DFT results

Al4Ni3Pt (space group P4/mmm, #123); optB88-vdW; formation energy -0.73 eV/atom
Cd2EuNa (space group P4/mmm, #123); DFT (PBE); density of states at the Fermi level 0.894 states/eV per atom; spin polarisation near the Fermi level 10.53 %; largest spin moment on one atom 6.624 μB
Pb2SbI (space group P4/mmm, #123); DFT (PBE); formation energy -0.16 eV/atom
AlGaInAs3 (space group Cm, #8), uniaxial strain ε = -0.5% along [001]; HSE06@PBE; calculated band gap 1.31 eV
3C-Ag; DFT (r2SCAN); volume 17.3 Å³/atom; vs experiment: volume = 17.06 Å³/atom (diffraction)
Sn2GeSi (space group Cm, #8); DFT (PBEsol); volume 21.9 Å³/atom
Hf2CN (space group R-3m, #166), -0.5% biaxial strain parallel to (0001); DFT (PBEsol); volume 11.7 Å³/atom
FeCoPtNi5 (space group P4/mmm), -1.2% uniaxial strain along [110]; EAM (force field); volume 11.2 Å³/atom
SnTaS3Se, two-dimensional structure; DFT (PBEsol); lattice constant a 3.554 Å; lattice constant b 6.500 Å; mean distance to the nearest neighbour 2.478 Å; height between the outermost atoms 2.982 Å; shortest distance from Ta to its first shell of neighbours 2.355 Å; longest distance from Ta to its first shell of neighbours 2.647 Å
V2WNbO8 (space group P2/m, #10); PET-OMat-S (machine-learned potential) (remark: doubtful: it relaxed to a cell whose proportions differ from the given one's by over 8%); shear modulus (Hill average) 62.04 GPa; Young's modulus (Hill average) 168.7 GPa; Poisson's ratio (Hill average) 0.360; longitudinal speed of sound in a polycrystal 6.830 km/s; transverse speed of sound in a polycrystal 3.195 km/s; elastic Debye temperature 474.0 K
SnGe (space group R-3m, #166); MACE-MPA-0 (machine-learned potential); volume 28.9 Å³/atom
Ga2SeS, sheet, -1% biaxial strain in its plane; DFT (LDA) (remark: doubtful); electron affinity 3.97 eV